{"compound": "CsLaTe₂Cl", "space_group": "P3̄m1, No. 164", "method": "r²SCAN+rVV10", "net magnetization [μ_B/atom]": 0.00}
{"compound": "SrI2", "space_group": "Pbca", "method": "HSEsol", "theoretical direct band gap [eV]": 4.90, "ρ [g/cm3]": 4.65, "experimental value": "density 4549 kg/m³ (298 K)"}
{"compound": "Rb₇V₂F₁₁", "space_group": "Cmmm, No. 65", "method": "r²SCAN+U", "ρ [g/cm3]": 3.88, "energy relative to competing phases [meV per atom]": 57}
{"compound": "AgSnF₆", "space_group": "P1̄, No. 2", "method": "r²SCAN+rVV10", "site magnetic moment (max.) [μ_B]": 0.62, "magnetisation μ0M [T]": 0.00, "energy by which FM order is favored over the best competing order [meV per magnetic atom]": -1}
{"compound": "LiSi2BO6", "space_group": "C2", "method": "r²SCAN+rVV10", "net magnetization [μ_B/atom]": 0.00}
{"compound": "KBaRuH₇", "space_group": "P4̄2₁m, No. 113", "method": "HSE06", "theoretical direct band gap [eV]": 3.91}
{"compound": "NaMgSb", "space_group": "F4̄3m, No. 216", "method": "r²SCAN+rVV10", "volume [Å3/atom]": 27.5, "experimental value": "NaMgSb (P4/nmm): volume 27.57 Å³/atom (diffraction)"}
{"compound": "K₃Na₂Lu₇O₁₃", "space_group": "Pmn2₁, No. 31", "system": "compare: mixture", "method": "GGA-PBEsol", "GGA-PBEsol atomic volume [Å3/atom]": 14.09, "PBEsol formation enthalpy ΔHf at 0 K [eV atom⁻¹]": -2.955}
{"compound": "IrOs2O6", "space_group": "P21/c", "method": "r²SCAN", "net magnetization [μ_B/atom]": 0.00}
{"compound": "TlBr", "space_group": "R3̄, No. 148", "method": "r²SCAN+rVV10", "formation energy from the elements [eV atom⁻¹]": -0.90, "experimental value": "TlBr (CsCl type, Pm-3m): formation enthalpy -172.3 kJ/mol, or -0.8929 eV/atom (298 K)"}
{"compound": "FeNi6Ge", "space_group": "Fm-3m", "method": "r²SCAN", "net magnetization [μ_B/atom]": 0.76}
{"compound": "Co5Pt13Sn2", "space_group": "Cmmm", "method": "GGA-PBE", "formation energy from the elements [eV atom⁻¹]": -0.13}
{"compound": "BaAuBi", "space_group": "F4̄3m, No. 216", "method": "HSE06", "theoretical E_gap [eV]": 0.00}
{"compound": "double perovskite Sr₂FeWO₆", "method": "r²SCAN+U", "formation energy from the elements [eV atom⁻¹]": -2.68}
{"compound": "Ba₂Ca₃AuSb₃", "space_group": "P6₃cm, No. 185", "method": "r²SCAN", "volume [Å3/atom]": 33.9}
{"compound": "MoSi2-type Cr₂Al", "system": "ISPIN = 1", "method": "r²SCAN", "volume [Å3/atom]": 12.3}
{"compound": "LiNb₃Te₆", "space_group": "P3̄m1, No. 164", "method": "r²SCAN+D4", "volume [Å3/atom]": 25.4}
{"compound": "LiAlSi₂O₆", "space_group": "P2₁2₁2, No. 18", "method": "r²SCAN", "ρ [g/cm3]": 2.42, "E_coh per atom [eV atom⁻¹]": 6.18, "experimental value": "LiAlSi2O6 (spodumene, C2/c): density 3.18 g/cm³ (specific gravity)"}
{"compound": "TlGaO₂", "space_group": "R32, No. 155", "method": "r²SCAN", "ε∞ (r2SCAN)": 5.13}
{"compound": "BaAg₂ZrS₄", "space_group": "I222, No. 23", "method": "HSE06", "theoretical E_gap [eV]": 1.86}
{"compound": "Hf₂BTe MAX phase", "method": "GGA-PBE", "volume [Å3/atom]": 18.8}
{"compound": "NaCaGaN₂", "space_group": "P2/m, No. 10", "method": "HSE06", "theoretical direct band gap [eV]": 1.72}
{"compound": "Na₃Fe₅O₈", "space_group": "P1, No. 1", "method": "r²SCAN", "net magnetization [μ_B/atom]": 0.19}
{"compound": "Na₃BN₂", "space_group": "P2₁/c, No. 14", "method": "r²SCAN", "volume [Å3/atom]": 13.6, "experimental value": "volume 13.87 Å³/atom (diffraction)"}
{"compound": "BaLa₃Cr₃TiO₁₂", "space_group": "Pmmm, No. 47", "method": "r²SCAN+U", "maximum spin polarization of the current over all directions [%]": 0.0, "maximal altermagnetic spin-splitting energy [eV]": 0.00, "average altermagnetic spin splitting [eV]": 0.000}
{"compound": "ordered Mg₀.₈Zn₀.₂S", "space_group": "P3m1, No. 156", "method": "r²SCAN+rVV10", "ρ [g/cm3]": 2.96, "energy relative to competing phases [meV per atom]": 69, "E_coh per atom [eV atom⁻¹]": 3.92}
{"compound": "CsAgGeF6", "space_group": "P312", "method": "r²SCAN", "energy cost of F₂ loss [eV per molecule]": 5.23, "first-step weight loss due to F₂ release [%]": 4.4}
{"compound": "orthorhombic inverse perovskite Sr₃SiO", "method": "r²SCAN+rVV10", "volume [Å3/atom]": 25.3, "experimental value": "volume 25.54 Å³/atom (diffraction)"}
{"compound": "CsIn₃As₂Te₂", "space_group": "I4̄m2, No. 119", "method": "r²SCAN+rVV10", "bulk modulus B0 [GPa]": 36}
{"compound": "Ta8W3Re5S2", "space_group": "P4mm", "method": "r²SCAN+rVV10", "volume [Å3/atom]": 16.3}
{"compound": "AgSe", "space_group": "P6₃/mmc, No. 194", "method": "r²SCAN", "net magnetization [μ_B/atom]": 0.00}
{"compound": "Na₂TiTeO₆", "space_group": "P3̄1c, No. 163", "method": "r²SCAN", "formation energy from the elements [eV atom⁻¹]": -2.11}